Simulation summary

1. Ge$_3$Si$_5$ [No. 8]: SevenNet-l3i5 (machine-learned potential) cell volume per atom 21.6 Å³ per atom
2. In$_3$GaP$_3$Sb [No. 25]: PET-MAD-S 1.6 (machine-learned potential) cell volume per atom 26.2 Å³ per atom
3. Ti$_8$CN$_3$ [No. 10], under uniaxial strain of +1.5% in the [010] direction: DFT (r2SCAN) cell volume per atom 12.6 Å³ per atom
4. Zr3WMo2N6 [P3m1], at 10 GPa: DFT-PBE cell volume per atom 10.9 Å³ per atom
5. In$_2$O [No. 224]: r²SCAN+D4 cell volume per atom 21.0 Å³ per atom
6. Si$_4$CGe$_3$ [No. 38]: GFN1-xTB (tight binding) cell volume per atom 19.7 Å³ per atom
7. GeSiO$_4$ [No. 65]: DFT-PBE cell volume per atom 8.9 Å³ per atom
8. GeSi$_2$O$_6$ [No. 5], +2.4% (001) biaxial strain: DFT-PBE cell volume per atom 14.2 Å³ per atom
9. TiPtSi [No. 216]: DFT (r2SCAN) cell volume per atom 16.9 Å³ per atom
10. MgF$_2$ [No. 74], initial space group C2/m: PET-MAD-S 1.6 (machine-learned potential) cell volume per atom 18.0 Å³ per atom [expt.: MgF2 (P42/mnm): volume = 10.73 Å³/atom (diffraction)]
11. Ba3SnTi2O9 [Cmm2]: DFT-PBEsol cell volume per atom 13.3 Å³ per atom
12. MgIn$_3$ [No. 221]: DFT (LDA) cell volume per atom 22.8 Å³ per atom
13. Ti$_3$IrSi$_4$ [No. 6], -1% (001) biaxial strain: DFT-PBEsol cell volume per atom 14.0 Å³ per atom
14. Hf$_3$ZrO$_8$ [No. 115], +0.75% (100) biaxial strain: PET-OMat-S (machine-learned potential) cell volume per atom 11.4 Å³ per atom
15. strontiofluorite (SrF$_2$), +1.6% (110) biaxial strain: DFT-PBEsol cell volume per atom 16.3 Å³ per atom [expt.: unstrained SrF2 (Fm-3m): volume = 16.26 Å³/atom (diffraction)]
16. ScAuGe [No. 186], at p = 5 GPa: DFT-PBE cell volume per atom 18.2 Å³ per atom [expt.: ScAuGe (P63mc) at ambient pressure: volume = 18.34 Å³/atom (diffraction)]
17. In$_2$NSb [No. 156]: CHGNet 0.3.0 (machine-learned potential) (remark: doubtful: it relaxed to a cell whose proportions differ from the given one's by over 8%) cell volume per atom 23.0 Å³ per atom
18. Fe2Co3Ni3 [Pmmm], +1.5% biaxial strain in the (001) plane: CHGNet 0.3.0 (machine-learned potential) cell volume per atom 11.1 Å³ per atom
19. Al$_2$SeS [No. 31], under uniaxial strain of -1.6% in the [100] direction: DFT (LDA) (remark: doubtful: it relaxed to a cell whose proportions differ from the given one's by over 8%) cell volume per atom 22.9 Å³ per atom
20. Sn$_8$C$_5$Ge$_3$ [No. 6], at p = 10 GPa: DFT-PBEsol cell volume per atom 16.9 Å³ per atom
21. Sm$_{10}$FeCd$_3$ [No. 194]: DFT-PBE cell volume per atom 29.5 Å³ per atom
22. In3GaP3As [R3m]: DFT-PBE cell volume per atom 26.0 Å³ per atom
23. Hg$_5$Se$_2$Te$_3$ [No. 160]: DFT-PBE cell volume per atom 34.3 Å³ per atom
24. KAsCO [R3m]: SevenNet-0 (machine-learned potential) cell volume per atom 29.0 Å³ per atom